Within a calculation of effective masses (r2SCAN on HSE06's structure, without spin-orbit coupling), chalcopyrite CuGaS2 is found to have an average hole effective mass (r2SCAN) of 0.98 mₑ, an electron density-of-states effective mass of 0.18 mₑ, a minimum directional electron effective mass of 0.18 mₑ, a maximum directional electron effective mass of 0.19 mₑ, an energy of the next band above the CBM at the same k-point, relative to the CBM of 1.18 eV and a hole density-of-states effective mass of 1.01 mₑ. When CuGaS2 (I-42d) is measured, the hole mass is 0.69 m_e (chalcopyrite) and the electron mass is 0.13 m_e (phase-shift-difference).
Ca2ScVO6 (R3) was studied in r2SCAN, where its D_calc equals 3.90 g/cm3, its energy relative to the most stable decomposition products equals 73 meV per atom and its cohesion energy equals 6.21 eV/atom.
Within HSE06, KNbO3 (P63/mmc) is found to have a calculated Eg (direct) of 2.88 eV.
Within vdW-DF3-opt2, LiBrO3·H2O (P1) is found to have a volume per atom of 11 Å^3/atom.
Within PBEsol, PdAg2 (I4/mmm) is found to have a volume per atom of 16 Å^3/atom.
Within PBEsol, Y4SiSb2Br (I4/mmm) is found to have a logarithmic average phonon frequency ω_log of 14.6 meV and a product λ⟨ω²⟩ of EPC constant and mean square phonon frequency of 79 meV².
Within PBEsol, C16 Zr2Ni (I4/mcm) is found to have a logarithmic average phonon frequency ω_log of 13.4 meV, a London magnetic penetration depth of the defect-free crystal of 76 nm, a coherence length ξ of the defect-free superconductor of 39 nm, a relative spread of the superconducting gap Δk across the Fermi surface of 51 % and a product λ⟨ω²⟩ of EPC constant and mean square phonon frequency of 199 meV².
Within HSE06, CaP3 (P-1) is found to have a calculated Eg (direct) of 0.28 eV.
Be7SiN6 (P31m) (non-spin-polarized) was studied in r2SCAN, where its ΔEf equals -1.2 eV/atom.
Within r2SCAN+rVV10, KCaI3 (R3c) is found to have an electron density-of-states effective mass of 1.07 mₑ, a minimum directional electron effective mass of 1.18 mₑ, a maximum directional electron effective mass of 1.39 mₑ, an energy of the next band above the CBM at the same k-point, relative to the CBM of 0.10 eV, a hole density-of-states effective mass of 1.47 mₑ and a hole effective mass in the lightest direction of 0.82 mₑ.
Within r2SCAN+rVV10, NaLi2Zn3P3 (Imm2) is found to have a volume per atom of 16 Å^3/atom.
Tl2HgSnS4 (I-42m) was studied in HSE06, where its calculated energy band gap equals 1.5 eV.
Within r2SCAN, TaNiH2 (Cmcm) is found to have a highest Γ-point phonon frequency without LO–TO splitting of 1428 1/cm, a frequency of the lowest-lying optical mode of 88 1/cm and a H vibrational wavenumber (in phase with its own images) of 1277 1/cm.
KAg2PS4 (I-42m) was studied in DD-r2SCANH with spin-orbit coupling, where its difference between the lowest direct and fundamental band gaps (E_dir − Eg) in DD-r2SCANH equals 0.32 eV.
Within r2SCAN+rVV10 with independent particles and HSE06's gap, at 589 nm, Cs2S2 (Immm) is found to have a double refraction at 589 nm (if that is longer than the direct-gap wavelength) of 0.195 and a refractive index at 589 nm (for photon energies below the direct gap) of 1.85.
Within HSE06, RbSnF3 (R3m) is found to have a calculated energy band gap of 4.5 eV.
TlPb2Se2Cl (I4/mmm) was studied in r2SCAN, where its electronic part of the relative permittivity (εel) equals 10.43, its minimum optical phonon frequency at q = 0 equals -6 1/cm and its frequency of the highest optical mode at the Γ point (LO–TO splitting included) equals 164 1/cm.
Within DD-r2SCANH with spin-orbit coupling, SrGe2B2O8 (Pnma) is found to have a calculated energy band gap of 8.0 eV.
ilmenite-type ZnGeO3 (R-3) (gap: HSE06, wavelength: 589, thickness: 500) was studied in an independent-particle absorption spectrum (r2SCAN, shifted to HSE06's gap), where its calculated optical absorption edge minus bandgap equals 0.36 eV, its spread in the absorption edge across light polarizations equals 0.01 eV, its α(589 nm) equals 0.00 per μm, its theoretical maximum solar cell efficiency for a film 500 nm thick equals 0.0 %, its refractive index n (λ = 589 nm) equals 1.94 and its birefringence at a wavelength of 589 nm equals 0.023.
Within r2SCAN, Na2BeCl4 (Pmn21) (remark: without LO-TO splitting) is found to have a highest phonon wavenumber at q = 0 (without LO–TO splitting) of 568 1/cm.
RbHS (R3m) was studied in r2SCAN, where its D_calc equals 2.47 g/cm3, its energy relative to the most stable decomposition products equals -148 meV per atom and its cohesion energy equals 2.92 eV/atom.
Within r2SCAN, USi3 (Pm-3m) is found to have a volume per atom of 16 Å^3/atom. As measured, it has a volume of 16.36 Å³/atom (diffraction).
Within an independent-particle absorption spectrum (r2SCAN+rVV10, shifted to G0W0's gap), MgInCl3 (Pm-3m) is found to have a birefringence at a wavelength of 230 nm of 0.000, a refractive index n (λ = 230 nm) of 2.33 and a calculated optical absorption edge minus bandgap of 0.00 eV.
Within r2SCAN, stannite-type Cu2ZnSiTe4 is found to have an electron band mass of 0.23 mₑ.